* tetragonal AsLaRh (I41md), +1.5% uniaxial strain along [110]: PBEsol cell volume per atom 21.5 Å³/atom [observed: unstrained AsLaRh (I41md): volume = 21.84 Å³/atom (diffraction)]
* trigonal Cd4Hg4SeTe7 (P3m1), +1.6% biaxial strain in the (10-10) plane: SevenNet-l3i5 (machine-learned potential) cell volume per atom 36.5 Å³/atom
* W3MoSi8 (P2/m), -2.4% biaxial strain in the (010) plane: MACE-MPA-0 (machine-learned potential) cell volume per atom 13.0 Å³/atom
* Si4C3Ge (P-4m2): PBE+D3(BJ) cell volume per atom 12.2 Å³/atom
* orthorhombic NbO8Ta2V (Imm2): PET-OMat-S (machine-learned potential) cell volume per atom 12.0 Å³/atom
* Ta2O5 (Cmmm): RPBE cell volume per atom 14.3 Å³/atom [observed: Ta2O5 (Pmmm): volume = 12.73 Å³/atom (diffraction)]
* rhombohedral Ga3InMg2O8 (R-3m), -0.8% biaxial strain in the (0001) plane: PBEsol cell volume per atom 10.9 Å³/atom
* orthorhombic Fe4V (Fmmm): PBEsol cell volume per atom 11.1 Å³/atom
* NiSnI6 (R3): rev-vdW-DF2 cell volume per atom 35.3 Å³/atom
* trigonal Al3GaN4 (P3m1), at 4.5 GPa: CHGNet 0.3.0 (machine-learned potential) cell volume per atom 10.7 Å³/atom
* tetragonal PPbSbZn2 (P4mm): MACE-MPA-0 (machine-learned potential) cell volume per atom 25.9 Å³/atom
* cubic Al4CdCuO8 (F-43m), -1% biaxial strain in the (001) plane: SevenNet-0 (machine-learned potential) cell volume per atom 10.3 Å³/atom
* NaBiS2 (R-3m), -1.5% biaxial strain in the (0001) plane: PET-OMAD-S (machine-learned potential) cell volume per atom 23.1 Å³/atom
* rhombohedral Cu2IrPt (R3m): SevenNet-l3i5 (machine-learned potential) cell volume per atom 13.8 Å³/atom
* tetradymite-type Sb2SeTe2 (R-3m): PBE+D3(BJ) cell volume per atom 29.7 Å³/atom [observed: volume = 30.32 Å³/atom (302 K, diffraction)]
* rhombohedral CdMgO6Sn2 (R3), -1% uniaxial strain along [1-100]: PBEsol cell volume per atom 12.1 Å³/atom
* Ca2TiPbO6 (P4/mmm): PBEsol cell volume per atom 13.1 Å³/atom
* L12 Cu3Pd, -1% biaxial strain in the (001) plane: PET-OMat-S (machine-learned potential) cell volume per atom 12.7 Å³/atom [observed: unstrained Cu3Pd (Pm-3m): volume = 12.56 Å³/atom (diffraction)]
* Sr4BiSb (Cmcm): PBE+D3(BJ) cell volume per atom 37.5 Å³/atom
* hexagonal BaC2 (P6/mmm): PET-MAD-S 1.6 (machine-learned potential) cell volume per atom 12.4 Å³/atom
* rhombohedral MoS8Sn3 (R-3m): PET-OMat-S (machine-learned potential) cell volume per atom 24.3 Å³/atom
* Ga3As2Sb (P3m1): PBE cell volume per atom 26.3 Å³/atom
* In4Ga3PAs6 (R3m), -0.5% uniaxial strain along [0001]: r2SCAN cell volume per atom 25.6 Å³/atom
* tetragonal BiLaOTe2 (P4/nmm): SevenNet-l3i5+D3(BJ) (machine-learned potential) cell volume per atom 28.3 Å³/atom